Task: estimate the DFT (PBEsol) result for wurtzite CdS (P63mc) (+1% biaxial strain in the (11-20) plane).
Answer: average volume per atom 25.0 A^3/atom
Experimentally, unstrained CdS (P63mc) has a volume of 25.12 Å³/atom (diffraction).

Q: What does DFT (PBEsol) give for Nb5Zn (Cmmm)?
A: The average volume per atom is 16.9 A^3/atom.

Q: What does r2SCAN meta-GGA give for L12 Pt3Sn (No. 221)?
A: The average volume per atom is 16.3 A^3/atom.
Experimentally, Pt3Sn (Pm-3m) has a volume of 16.00 Å³/atom (diffraction).

Q: What does DFT (PBEsol) give for VReAs (No. 129)?
A: The average volume per atom is 15.1 A^3/atom.

Task: estimate the MACE-MPA-0 (machine-learned potential) result for Ba3Ti2S6 (No. 139) ((001) in-plane biaxial strain of -1%).
Answer: average volume per atom 25.7 A^3/atom

Task: estimate the PET-OMat-S (machine-learned potential) result for Ge3As4 (No. 227).
Answer: average volume per atom 23.1 A^3/atom

Task: estimate the r2SCAN+SOC result for PdIrGeSi (No. 99).
Answer: average volume per atom 14.9 A^3/atom

Task: estimate the DFT (PBEsol) result for ordered Ta0.5Nb0.5Bi (No. 25).
Answer: average volume per atom 22.4 A^3/atom

Task: estimate the MACE-MPA-0 (machine-learned potential) result for MgB2GeO6 (No. 148).
Answer: average volume per atom 9.0 A^3/atom

Task: estimate the MACE-MPA-0 (machine-learned potential) result for LaSn2 (No. 141).
Answer: average volume per atom 30.9 A^3/atom

Q: What does HSE12s give for ordered MgSb0.5As1.5 (No. 5)?
A: The average volume per atom is 25.7 A^3/atom.

Task: estimate the HSE06+D3(BJ) result for Mo2ReSSe5 (No. 8).
Answer: average volume per atom 18.2 A^3/atom

Q: What does MACE-MPA-0+D3(BJ) (machine-learned potential) give for Ca3Sb2S4Te2 (No. 166) ((0001) in-plane biaxial strain of -0.75%)?
A: The average volume per atom is 25.6 A^3/atom.

Q: What does SevenNet-0 (machine-learned potential) give for NbAsS (Immm) (+3% uniaxial strain along [001])?
A: The average volume per atom is 17.9 A^3/atom.

Q: What does r2SCAN meta-GGA give for NiCoO2 (No. 166) ((0001) in-plane biaxial strain of +2.4%)?
A: The average volume per atom is 9.8 A^3/atom.

Q: What does r2SCAN+SOC give for Ta2Pb (No. 139)?
A: The average volume per atom is 19.7 A^3/atom.

Task: estimate the mBEEF result for Li2YO6I (R-3) (at 16 GPa).
Answer: average volume per atom 10.3 A^3/atom

Task: estimate the mBEEF result for BaZrN2 (I-42d).
Answer: average volume per atom 19.5 A^3/atom

Task: estimate the DFT (PBEsol) result for ordered LaSe0.75S0.25 (No. 221).
Answer: average volume per atom 26.6 A^3/atom

Task: estimate the HISS result for Ni2Ge (No. 194).
Answer: average volume per atom 11.2 A^3/atom

Task: estimate the r2SCAN meta-GGA result for Zr4W (No. 87).
Answer: average volume per atom 21.6 A^3/atom

Q: What does DFT (PBEsol) give for BaSeBr (No. 71) (uniaxially strained by -4.5% along [010])?
A: The average volume per atom is 34.6 A^3/atom.

Task: estimate the r2SCAN meta-GGA result for Ga2AlP2As (Imm2) (+2% biaxial strain in the (010) plane).
Answer: average volume per atom 21.7 A^3/atom

Task: estimate the MACE-MPA-0+D3(BJ) (machine-learned potential) result for Ca2Ta2O7 (C2/m).
Answer: average volume per atom 16.2 A^3/atom
As measured, Ca2Ta2O7 (Fd-3m) has a volume of 12.67 Å³/atom (diffraction).

Task: estimate the r2SCAN meta-GGA result for Pd2Si (No. 129).
Answer: average volume per atom 14.6 A^3/atom
When Pd2Si (P-62m) is measured, the volume is 13.94 Å³/atom (diffraction).

Q: What does r2SCAN meta-GGA give for ZrPdNiSi2 (No. 119)?
A: The average volume per atom is 14.7 A^3/atom.

Q: What does r2SCAN+rVV10 give for Ta2W2Ir (No. 139)?
A: The average volume per atom is 16.3 A^3/atom.

Q: What does DFT (PBEsol) give for ordered Ta0.5Nb0.5Co3 (No. 225) ((110) in-plane biaxial strain of +1%)?
A: The average volume per atom is 11.7 A^3/atom.

Task: estimate the DFT (PBEsol) result for K3NbO4 (No. 44).
Answer: average volume per atom 22.7 A^3/atom

Q: What does MACE-MPA-0 (machine-learned potential) give for YRhAu2 (No. 139)?
A: The average volume per atom is 18.7 A^3/atom.

Task: estimate the r2SCAN meta-GGA result for Na2Mg2SbBi (No. 99).
Answer: average volume per atom 28.1 A^3/atom

Task: estimate the DFT-LDA result for Ge7S3Se4 (No. 160).
Answer: average volume per atom 20.4 A^3/atom